Simulation summary

Au2S (space group Pn-3m) by hybrid DFT (HSE06) → unit-cell parameter a 5.304 Å, density ρ 9.483 g cm⁻³, avg. NN distance rNN 2.297 Å, minimum first-shell distance around S 2.297 Å, longest S–neighbour distance in the first coordination sphere 2.297 Å; vs expt.: a = 5.02 Å (Cu2O type, metastable compound), density = 11 g/cm³ (cubic, 298 K)
N2NaTa (space group R-3m) by DFT (r2SCAN) → unit-cell parameter a 3.124 Å, c 16.88 Å, density ρ 8.098 g cm⁻³, avg. NN distance rNN 2.205 Å, minimum first-shell distance around Ta 2.108 Å, longest Ta–neighbour distance in the first coordination sphere 2.108 Å; vs expt.: a = 3.139, c = 16.925 Å
MgLa2TlN (space group P4/mmm) by DFT (r2SCAN) → unit-cell parameter a 5.162 Å, c 4.501 Å, density ρ 7.205 g cm⁻³, avg. NN distance rNN 2.618 Å, average distance between Tl and its 12 nearest neighbours 3.500 Å
Mo2NbTa3 (space group P4/mmm) by DFT (r2SCAN) → unit-cell parameter a 3.229 Å, c 9.839 Å, density ρ 13.39 g cm⁻³, avg. NN distance rNN 2.788 Å
Mn2S4Sn (space group Cmmm) by hybrid DFT (HSE06) → unit-cell parameter a 7.432 Å, cell parameter along the b axis 10.49 Å, c 3.671 Å, density ρ 4.139 g cm⁻³, avg. NN distance rNN 2.564 Å, minimum first-shell distance around Sn 2.537 Å; vs expt.: a = 7.407, b = 10.475, c = 3.667 Å (single crystal, single-crystal and powder X-ray diffraction, on the paper's own axes); Mn2S4Sn (tetragonal): density = 4.15 g/cm³ (calculated from X-ray cell)
AsLiSr (space group P4/nmm) by hybrid DFT (HSE06) → unit-cell parameter a 4.467 Å, c 7.005 Å, density ρ 4.027 g cm⁻³, avg. NN distance rNN 2.862 Å, average distance between Li and its 4 nearest neighbours 2.708 Å
As2LaNiPd (space group I-4m2), +0.5% biaxial strain in the (110) plane by DFT (PBEsol) → unit-cell parameter a 4.197 Å, c 10.23 Å, density ρ 8.365 g cm⁻³, avg. NN distance rNN 2.604 Å, minimum first-shell distance around Pd 2.450 Å, longest Pd–neighbour distance in the first coordination sphere 2.450 Å
InAl2BP4 (space group R3m), at 4 GPa by DFT (PBEsol) → unit-cell parameter a 3.703 Å, c 37.44 Å, density ρ 3.401 g cm⁻³, avg. NN distance rNN 2.216 Å, minimum first-shell distance around In 2.420 Å, longest In–neighbour distance in the first coordination sphere 2.488 Å
Cl6HgPdTl2 (space group C2/m) by DFT (r2SCAN) → unit-cell parameter a 11.71 Å, cell parameter along the b axis 6.931 Å, c 8.032 Å, density ρ 5.315 g cm⁻³, avg. NN distance rNN 2.489 Å, lattice parameter β (conventional cell) 117.2 deg
Au2Br6Sn (space group R-3), at 4 GPa by HSE06+D3 → unit-cell parameter a 6.660 Å, density ρ 7.256 g cm⁻³, avg. NN distance rNN 2.546 Å, Au-site bond length averaged over the 3 nearest neighbours 2.539 Å
Al2GaN4Sc (space group Cmmm), +1% biaxial strain in the (100) plane by DFT (r2SCAN) → unit-cell parameter a 5.932 Å, cell parameter along the b axis 8.508 Å, c 3.032 Å, density ρ 4.876 g cm⁻³, avg. NN distance rNN 2.103 Å, minimum first-shell distance around Al 2.121 Å
HfZrTiS6 (space group P3m1), -0.75% uniaxial strain along [11-20] by rVV10 → unit-cell parameter a 3.612 Å, c 17.39 Å, density ρ 4.330 g cm⁻³, avg. NN distance rNN 2.533 Å, minimum first-shell distance around Ti 2.479 Å, longest Ti–neighbour distance in the first coordination sphere 2.489 Å
AsGaIn3PSb2 (space group Cm) by DFT (r2SCAN) → unit-cell parameter a 14.45 Å, cell parameter along the b axis 4.364 Å, c 7.585 Å, density ρ 5.385 g cm⁻³, avg. NN distance rNN 2.565 Å, lattice parameter β (conventional cell) 99.96 deg
C2N2NbTi3 (space group Cmmm) by DFT (r2SCAN) → unit-cell parameter a 6.118 Å, cell parameter along the b axis 8.639 Å, c 3.060 Å, density ρ 5.924 g cm⁻³, avg. NN distance rNN 2.149 Å
GaInO3 (space group Cmc2_1), -1.5% uniaxial strain along [100] by r2SCAN+D3(BJ) → unit-cell parameter a 3.211 Å, cell parameter along the b axis 14.86 Å, c 5.160 Å, density ρ 6.273 g cm⁻³, avg. NN distance rNN 1.906 Å, minimum first-shell distance around Ga 1.803 Å
InTi3 (space group Pm-3m) by DFT (r2SCAN) → unit-cell parameter a 4.154 Å, density ρ 5.988 g cm⁻³, avg. NN distance rNN 2.937 Å
KO8 (space group F222) by DFT (PBEsol) (remark: doubtful) → unit-cell parameter a 7.135 Å
AlN2Sc (space group I4_1/amd) by DFT (r2SCAN) → unit-cell parameter a 4.373 Å, c 8.368 Å, density ρ 4.149 g cm⁻³, avg. NN distance rNN 2.034 Å, minimum first-shell distance around Al 1.983 Å, longest Al–neighbour distance in the first coordination sphere 2.189 Å
Na3AuO (space group Pm-3m) by DFT (r2SCAN) → unit-cell parameter a 4.534 Å, density ρ 5.022 g cm⁻³, avg. NN distance rNN 2.455 Å
Cs2F4KRb (space group P2/m) by DFT (r2SCAN) → unit-cell parameter a 7.029 Å, cell parameter along the b axis 4.058 Å, c 7.059 Å, density ρ 4.076 g cm⁻³, avg. NN distance rNN 2.815 Å, lattice parameter β (conventional cell) 109.3 deg
rhombohedral MoS2, +2% uniaxial strain along [1-100] by HSE06+D3 → unit-cell parameter a 3.179 Å, c 18.57 Å, density ρ 4.968 g cm⁻³, avg. NN distance rNN 2.381 Å, minimum first-shell distance around Mo 2.381 Å, longest Mo–neighbour distance in the first coordination sphere 2.399 Å; vs expt.: unstrained MoS2 (3R, R3m): a = 3.16, c = 18.33 Å, density = 5.0098 g/cm³ (single crystal)
YScIn2N4 (space group P2/m) by DFT (r2SCAN) → unit-cell parameter a 5.647 Å, cell parameter along the b axis 3.346 Å, c 5.793 Å, density ρ 6.770 g cm⁻³, avg. NN distance rNN 2.320 Å, lattice parameter β (conventional cell) 110.0 deg
In2PSb (space group C2/m) by DFT (PBEsol) → unit-cell parameter a 6.814 Å, cell parameter along the b axis 3.945 Å, c 7.438 Å, density ρ 6.673 g cm⁻³, avg. NN distance rNN 2.808 Å, average distance between Sb and its 6 nearest neighbours 3.048 Å
Ir2MoTa (space group Pmmm) by DFT (r2SCAN) → unit-cell parameter a 2.810 Å, cell parameter along the b axis 3.890 Å, c 5.591 Å, density ρ 17.97 g cm⁻³, avg. NN distance rNN 2.753 Å